Computed values

AgHg2InSe4 (I-42m), -3% biaxial strain in the (001) plane | SCAN+rVV10 | energy difference ΔE with respect to the unstrained lattice 6.685 meV atom⁻¹ | mean biaxial stress (tension positive) -1.272 GPa
Ag2CoBr4 (I-42m) | PBEsol | K_0 13 GPa
LuGaCO (R-3m) | DD-RSH-CAM | calculated energy band gap 1.79 eV
ZrTiNb4Mo6 (C2/m) | PBEsol | calculated energy band gap 0.00 eV
ilmenite NiTiO3 (R-3) | AM05+U (remark: not the ground state) | magnetic moment per atom 0.40 μB/atom [measured: saturation moment per atom 0.446 μB (in a saturating field, 1.5 K, pulsed-field magnetisation)]
CsKS2 (Imm2) | PBEsol | volume per atom 37.2 Å³/atom
Cu3Au-type TaIr3, pressure: 4 GPa | rMS-RPBEl | volume per atom 14.5 Å³/atom [measured: TaIr3 (Pm-3m) at ambient pressure: volume 14.70 Å³/atom (diffraction)]
Pt (Fm-3m), +2% uniaxial strain along [111] | HSE06 | N(E) within ~0.2 eV of E_F 1.343 states/eV per atom | avg. Fermi velocity v_F 5.251 10⁵ m/s